DFT (PBEsol) run on WC-type niobium nitride finished: resistivity at 300 K of a square wire 8 nm wide = 78.1 μΩ cm
DFT (r2SCAN) run on Sc2NiGaSi5 (Amm2) finished: net moment = 0.00 μB per atom
r2SCAN+rVV10 run on O19Sr7W4 (C2/m), (20-1)-oriented surface finished: surface energy = 0.90 J/m²
an optimally tuned hybrid (PBE-based, with a spin-orbit correction) run on Li2CdSnS4 (Pmn21) finished: calculated excess of the least direct gap over the band gap, by the optimally tuned hybrid = 0.00 eV
DFT (r2SCAN) run on LiBaScS3 (Cmcm) finished: volume = 21.8 Å³ per atom
DFT (r2SCAN) run on Fe4Ga (I4/m) finished: density = 7.98 g/cm³, energy above competing phases = 69 meV/atom, cohesive energy = 4.34 eV/atom, states at Fermi level = 0.62 per eV per atom
DFT (r2SCAN) run on Al2NOTi4 (P-3m1), (0001)-oriented surface finished: work function = 4.64 eV
HSE06 with spin-orbit coupling run on In6S7 (hexaindium heptasulfide) (P21/m) finished: calculated band gap = 0.69 eV [measured: band gap = 0.93 eV (optical band-edge spectroscopy)]
hybrid DFT (HSE06) run on CaSc2O4 (Cmce) finished: volume = 14.4 Å³ per atom [measured: CaSc2O4 (Pnma): volume = 12.20 Å³/atom (diffraction)]
HSE06 with independent particles run on F6PdY (P-1), wavelength: 193 finished: absorption coefficient at 193 nm on HSE06's bands = 32.65 per μm, electronic permittivity by independent particles on HSE06's bands = 2.60, Abbe number on HSE06's bands = 29.0
DFT (r2SCAN) run on BaMg2Sn2 (P4/nmm) finished: volume = 29.4 Å³ per atom
DFT (r2SCAN) run on spinel CdO4Rh2 finished: lattice thermal conductivity in its best direction at 300 K by the Boltzmann equation in r2SCAN = 25.14 W/(m K)
r2SCAN+rVV10 run on Bi2RhSr (Immm), (103)-oriented surface finished: work function = 3.51 eV
DFT (r2SCAN) run on PtSc2 (Pnma), (112)-oriented surface finished: surface energy = 1.44 J/m²
Boltzmann equation in PET-OMat, on a structure that the potential relaxed and DFT didn't run on NaMnO2 (sodium manganese dioxide) (C2/m), temperature: 300 finished: mean lattice thermal conductivity at 300 K by the Boltzmann equation in a learned potential = 11.94 W/(m K), lattice thermal conductivity in its best direction at 300 K by the Boltzmann equation in a learned potential = 24.14 W/(m K), lattice thermal conductivity in its worst direction at 300 K by the Boltzmann equation in a learned potential = 4.57 W/(m K), ratio of the best direction's lattice thermal conductivity to the worst's at 300 K by the Boltzmann equation in a learned potential = 5.28, mean lattice thermal conductivity with one isotope of each element at 300 K by the Boltzmann equation in a learned potential = 11.95 W/(m K), mean width of the phonons, as a share of their frequency, at 300 K by the Boltzmann equation in a learned potential = 2.57 %
DFT (r2SCAN) run on Ir3Ru (I4/mmm), (110)-oriented surface finished: work function = 4.86 eV
r2SCAN+rVV10 run on Cu2MgSiSe4 (Pmn21) finished: energy of formation = -0.63 eV per atom
harmonic phonons (r2SCAN+U, with PBEsol+U's Born charges) run on Cu3MgO14V4 (P1) finished: lowest optical phonon at Γ (negative if imaginary) by r2SCAN+U = 56 cm⁻¹, mean phonon frequency by r2SCAN+U = 394 cm⁻¹, zero-point energy by r2SCAN+U = 73.3 meV per atom, top of the phonon spectrum by r2SCAN+U = 1015 cm⁻¹, root-mean-square displacement of Cu along one axis at 0 K by r2SCAN+U = 0.0442 Å, mean force constant of Cu by r2SCAN+U = 190.3 N/m
Meep, on r2SCAN+rVV10 with the gap of HSE06 run on BiRhSe (P213) finished: wire-grid extinction ratio at 193 nm = 13.4 dB, wire-grid transmittance at 193 nm = 26 %
r2SCAN+U run on Lu2NiMnO6 (P21/c) finished: calculated band gap = 2.16 eV [measured: band gap = 1.56 eV (UV-visible absorption)]
DFT (r2SCAN) run on ordered Mg0.2Zn0.8O (P3m1) finished: lattice thermal conductivity along a at 300 K by the Boltzmann equation in r2SCAN = 35.78 W/(m K), lattice thermal conductivity along b at 300 K by the Boltzmann equation in r2SCAN = 35.78 W/(m K), lattice thermal conductivity along c at 300 K by the Boltzmann equation in r2SCAN = 19.00 W/(m K), free path beyond which half of the heat is carried at 300 K by the Boltzmann equation in r2SCAN = 76.7 nm, mean lattice thermal conductivity with one isotope of each element at 300 K by the Boltzmann equation in r2SCAN = 33.07 W/(m K), share of the heat-carrying phonons' scattering that is by four-phonon collisions at 300 K by the Boltzmann equation in r2SCAN = 9.1 %
r2SCAN+rVV10 run on AlSb2Te (P4/mmm), (102)-oriented surface finished: work function = 4.22 eV
DFT (r2SCAN) run on EuBr2 (europium(II) bromide) (Pnnm) finished: bulk modulus = 18 GPa
hybrid DFT (HSE06) run on calcite-type aluminum orthoborate finished: calculated least direct gap = 8.05 eV